DFT results

2H-Si0.5Ge0.5, -2% [1-100] uniaxial strain; PW91; theoretical band gap: 0.21 eV; vs observed: Si0.5Ge0.5 (alloy, amorphous): optical gap = 1.45 eV (film, hydrogenated a-Si,Ge:H, about 50 at.% Ge, glow discharge, Tauc plot)
rhombohedral ordered Sc0.5Al0.5N [R-3m, no. 166]; r2SCAN; theoretical band gap: 1.20 eV
trigonal ordered Hg0.25Zn0.75S [P3m1, no. 156]; LDA; theoretical band gap: 0.60 eV
ordered W0.5Mo0.5O3, ultrathin sheet, uniaxial Δa/a0 = +1.5%, with a the shortest lattice vector; HSE06; theoretical band gap: 2.31 eV
Sn2S3Se [Cm], at 1.5 GPa; HSE06@PBE; theoretical band gap: 1.35 eV
tetragonal ordered InAs0.5Sb0.5 [P-4m2, no. 115]; mBJ; theoretical band gap: 0.25 eV; vs observed: InAs0.5Sb0.5 (alloy, zinc blende, F-43m): band gap = 0.11 eV (film, 5 K, magneto-infrared transmission)
Cd2ZnS2Se [I-4m2], -1% biaxial strain in the (001) plane; LDA; theoretical band gap: 1.07 eV
rhombohedral B2NP [R3m, no. 160]; LDA (remark: doubtful: the gap is so narrow that the bands may be crossed or inverted); theoretical band gap: 0.09 eV
Hf2ZrTiO8 [Cm]; GLLB-SC; theoretical band gap: 5.25 eV
orthorhombic TiSnPb2O6 [Amm2, no. 38]; PBE+U; theoretical band gap: 1.66 eV
orthorhombic Zn2HgMgO4 [Ima2, no. 46]; PBEsol; theoretical band gap: 0.17 eV
tetragonal NiPtCoFe3 [P4mm, no. 99], +1% biaxial strain parallel to (001), zero out-of-plane strain; PBEsol; theoretical band gap: 0.00 eV
orthorhombic SnSi5 [Imm2, no. 44], 0.5 GPa; optB86b-vdW; theoretical band gap: 0.32 eV
tetragonal AlTlF4 [P4/mmm, no. 123], +3% axial strain along [001] at fixed cross-section; LDA; theoretical band gap: 4.03 eV
monoclinic HfCaRb2Se4 [C2/m, no. 12], +3.6% [100] uniaxial strain; PBE; theoretical band gap: 0.95 eV
Cu2AsCl [P-6m2]; LDA; theoretical band gap: 0.00 eV
orthorhombic WGeSi [Cmcm, no. 63], (010) in-plane biaxial strain of +1%; RPBE; theoretical band gap: 0.00 eV
rhombohedral GaInO3 [R32, no. 155]; PBEsol; theoretical band gap: 1.31 eV; vs observed: GaInO3 (β-Ga2O3 type, C2/m): band gap = 3.3 eV (approximate)
2H delafossite InCuO2; GW (G₀W₀@PBE); theoretical band gap: 1.51 eV
trigonal AlBCS [P3m1, no. 156]; r²SCAN+rVV10; theoretical band gap: 0.00 eV
tetragonal NbHfC2 [P4/mmm, no. 123], lattice parameters set to TaNbC2 values; PBE; theoretical band gap: 0.00 eV
orthorhombic ordered Sn0.5Ge0.5O2 [Cmmm, no. 65], +3% [001] uniaxial strain; HSEsol; theoretical band gap: 2.52 eV
HfWVC3 [P3m1]; r²SCAN+SOC; theoretical band gap: 0.00 eV
Sr2HgH6 [I4/mmm], on the lattice of Ba2HgH6; AM05; theoretical band gap: 0.00 eV
tetragonal SnAl2SrO6 [I-42m, no. 121]; LAK; theoretical band gap: 1.73 eV
YTaO4 [P-4m2]; GW (G₀W₀@PBE); theoretical band gap: 3.65 eV; vs observed: YTaO4 (P2/c): optical gap = 5.1 eV (at an unstated temperature, from absorption and luminescence, on a powder)
BaSrHfZrO6 [Pmmm]; B3LYP; theoretical band gap: 5.35 eV
Sr3HfTi2O9 [P4/mmm], at 12 GPa; r2SCAN; theoretical band gap: 2.39 eV
rock-salt LaSb [Fm-3m], +2% biaxial strain in the (001) plane; PBE; theoretical band gap: 0.00 eV; vs observed: unstrained LaSb (NaCl type, Fm-3m): band gap = 0 eV (a metal, no gap)
WMn2Sn [Fm-3m], +3.6% biaxial strain in the (001) plane; PBE; theoretical band gap: 0.00 eV
tetragonal Cr2Nb2CN [P4mm, no. 99], (001) in-plane biaxial strain of -2.25%; SCAN; theoretical band gap: 0.00 eV
type-VIII clathrate Si, +3.6% axial strain along [001] at fixed cross-section; PW91; theoretical band gap: 1.27 eV; vs observed: unstrained Si (diamond structure, Fd-3m): band gap = 1.12 eV